Simulation summary

At the LAK level, monoclinic HfPt₂CoSi₄ (space group Pm) shows a N(E) within ~0.2 eV of EF of 0.287 states/eV per atom.
At the revPBE level, CsCl-type CuZr (biaxial ε∥ = -3%, (111) plane) shows a N(E) within ~0.2 eV of EF of 1.240 states/eV per atom, a mean magnitude of the group velocity on the Fermi surface of 3.099 10⁵ m/s, a spin polarization around the Fermi energy of -10.34 % and a max. atomic spin moment ms of 0.283 Bohr magnetons.
According to DFT (PBEsol), monoclinic Fe₄PtNi₃ (space group C2/m) (biaxial ε∥ = +2%, (001) plane) has a N(E) within ~0.2 eV of EF of 0.633 states/eV per atom, a spin polarization around the Fermi energy of -46.49 %, a max. atomic spin moment ms of 2.662 Bohr magnetons, an energy relative to the unstrained structure of 12.54 meV per atom and a mean biaxial stress (tension positive) of 8.393 GPa.
In experiments on SrRuO3 (perovskite, Pnma), the ordered moment is 1.4 μB (for Ru, neutron diffraction). At the DFT-LDA level, cubic SrRuO₃ (space group Pm3̄m) shows a N(E) within ~0.2 eV of EF of 0.892 states/eV per atom, a spin polarization around the Fermi energy of 8.23 % and a max. atomic spin moment ms of 0.457 Bohr magnetons.
According to DFT-LDA, orthorhombic LaNiGa₂ (space group Cmmm) has a N(E) within ~0.2 eV of EF of 0.710 states/eV per atom.
According to WC, cubic Ni₃Al (space group Fm3̄m) (pressurized to 6 GPa) has a N(E) within ~0.2 eV of EF of 0.682 states/eV per atom and a mean magnitude of the group velocity on the Fermi surface of 3.174 10⁵ m/s.
According to DFT (PBEsol), Mn6GaAl (space group Cmmm) (+0.8% biaxial strain in the (001) plane) has a N(E) within ~0.2 eV of EF of 0.923 states/eV per atom, a spin polarization around the Fermi energy of -49.29 %, a max. atomic spin moment ms of 2.559 Bohr magnetons, an energy relative to the unstrained structure of 1.245 meV per atom and a mean biaxial stress (tension positive) of 2.410 GPa.
When NiFe (alloy, Fm-3m) at ambient pressure is measured, the ordered moment is 2.6 μB (for Fe, neutron diffuse scattering). According to WC, L10 NiFe (pressurized to 3 GPa) has a N(E) within ~0.2 eV of EF of 0.642 states/eV per atom, a mean magnitude of the group velocity on the Fermi surface of 4.520 10⁵ m/s, a spin polarization around the Fermi energy of -20.79 % and a max. atomic spin moment ms of 2.485 Bohr magnetons.
At the r2SCAN meta-GGA level, Pd shows a N(E) within ~0.2 eV of EF of 2.060 states/eV per atom and a mean magnitude of the group velocity on the Fermi surface of 2.927 10⁵ m/s.
At the DFT (PBEsol) level, monoclinic ordered Sr₀.₅Ca₀.₅Pd₂As₂ (space group C2/m) (in the SrCaNi₄As₄ lattice) shows a N(E) within ~0.2 eV of EF of 0.332 states/eV per atom.
At the DFT (PBE) level, orthorhombic NbMoIrAg (space group Pmm2) shows a N(E) within ~0.2 eV of EF of 0.763 states/eV per atom.
In the lab, CrN (Fm-3m) shows an ordered moment of 2.4 μB (for Cr, in the orthorhombic phase below the Néel point, by neutron diffraction) and a Young's modulus of 400 GPa (B1-NaCl). According to DFT (PBEsol), rock-salt CrN (space group Fm-3m) (remark: not the ground state) has a N(E) within ~0.2 eV of EF of 1.182 states/eV per atom, a mean magnitude of the group velocity on the Fermi surface of 2.471 10⁵ m/s, a spin polarization around the Fermi energy of 58.54 %, a max. atomic spin moment ms of 1.657 Bohr magnetons, a G_VRH of 90.51 GPa and a modulus of elasticity (Hill average) of 237.2 GPa.
At the DFT (PBE) level, InNi2BiSb2 (space group R3m) (on the lattice of InAu2BiSb2) (remark: doubtful) shows a N(E) within ~0.2 eV of EF of 0.575 states/eV per atom.
At the rev-vdW-DF2 level, rhombohedral Ni₃S₂ (biaxial ε∥ = +1.5%, (0001) plane) shows a N(E) within ~0.2 eV of EF of 0.425 states/eV per atom, an energy relative to the unstrained structure of 4.914 meV per atom and a mean biaxial stress (tension positive) of 4.034 GPa.
At the WC level, orthorhombic Pd₂NiSn (space group Pmmn) shows a N(E) within ~0.2 eV of EF of 0.499 states/eV per atom.
According to WC+SOC, CsCl-type LuHg has a N(E) within ~0.2 eV of EF of 0.738 states/eV per atom and a mean magnitude of the group velocity on the Fermi surface of 4.669 10⁵ m/s.
According to DFT-LDA, trigonal ordered In₀.₅Ga₀.₅Sb₀.₅As₀.₅ (space group P3m1) has a N(E) within ~0.2 eV of EF of 0.106 states/eV per atom.
According to revPBE, orthorhombic TiCoIrAl (space group Pmmm) has a N(E) within ~0.2 eV of EF of 0.582 states/eV per atom and a mean magnitude of the group velocity on the Fermi surface of 3.469 10⁵ m/s.
At the r2SCAN meta-GGA level, nickeline (NiAs) (space group P6₃/mmc) (pressurized to 10 GPa) shows a N(E) within ~0.2 eV of EF of 0.461 states/eV per atom and a mean magnitude of the group velocity on the Fermi surface of 6.125 10⁵ m/s.
At the WC level, monoclinic Au₃Bi₂Sn (space group C2/m) (remark: doubtful) shows a N(E) within ~0.2 eV of EF of 0.389 states/eV per atom.
According to DFT (PBE), monoclinic NiAl₄ (space group C2/m) (pressurized to 10 GPa) has a N(E) within ~0.2 eV of EF of 0.350 states/eV per atom.
According to DFT-LDA, hexagonal Na₂NBr (space group P6̄m2) has a N(E) within ~0.2 eV of EF of 0.299 states/eV per atom.
At the r2SCAN meta-GGA level, orthorhombic LiPb₂C₄ (space group Amm2) shows a N(E) within ~0.2 eV of EF of 0.310 states/eV per atom.
According to DFT (PBE), trigonal IrRhCo₈ (space group P3m1) has a N(E) within ~0.2 eV of EF of 1.071 states/eV per atom, a spin polarization around the Fermi energy of -34.48 % and a max. atomic spin moment ms of 1.800 Bohr magnetons.
According to DFT-LDA, tetragonal AuCu₂ (space group I4/mmm) has a N(E) within ~0.2 eV of EF of 0.299 states/eV per atom and a mean magnitude of the group velocity on the Fermi surface of 10.40 10⁵ m/s.
According to DFT-LDA, orthorhombic MoAg (space group Cmmm) (+1.2% [100] uniaxial strain) has a N(E) within ~0.2 eV of EF of 0.662 states/eV per atom and a mean magnitude of the group velocity on the Fermi surface of 5.886 10⁵ m/s.
According to r2SCAN meta-GGA, hexagonal ordered Ta₀.₂Nb₀.₈N (space group P6̄m2) (+2% strain along [112̄0], no Poisson relaxation) (remark: doubtful) has a N(E) within ~0.2 eV of EF of 0.064 states/eV per atom.
According to AM05, rhombohedral CrMoN₂ (space group R3̄m) (remark: not the ground state) has a N(E) within ~0.2 eV of EF of 0.665 states/eV per atom, a mean magnitude of the group velocity on the Fermi surface of 3.495 10⁵ m/s, a spin polarization around the Fermi energy of 41.27 % and a max. atomic spin moment ms of 2.595 Bohr magnetons.
According to DFT (PBEsol), cubic SrMoO₃ has a N(E) within ~0.2 eV of EF of 0.354 states/eV per atom.
According to DFT (PBE), cubic TiWCo₄ (space group F4̄3m) (biaxial ε∥ = +2.25%, (111) plane) has a N(E) within ~0.2 eV of EF of 1.635 states/eV per atom, a spin polarization around the Fermi energy of -21.96 %, a max. atomic spin moment ms of 0.712 Bohr magnetons, an energy relative to the unstrained structure of 15.84 meV per atom and a mean biaxial stress (tension positive) of 9.072 GPa.
At the DFT (PBE) level, hexagonal NiPd (space group P6̄m2) shows a N(E) within ~0.2 eV of EF of 2.030 states/eV per atom, a mean magnitude of the group velocity on the Fermi surface of 2.075 10⁵ m/s, a spin polarization around the Fermi energy of -82.60 % and a max. atomic spin moment ms of 0.864 Bohr magnetons.
According to DFT-LDA, CoNiAl (space group F-43m) has a N(E) within ~0.2 eV of EF of 1.629 states/eV per atom, a mean magnitude of the group velocity on the Fermi surface of 1.629 10⁵ m/s, a spin polarization around the Fermi energy of -68.48 % and a max. atomic spin moment ms of 1.090 Bohr magnetons.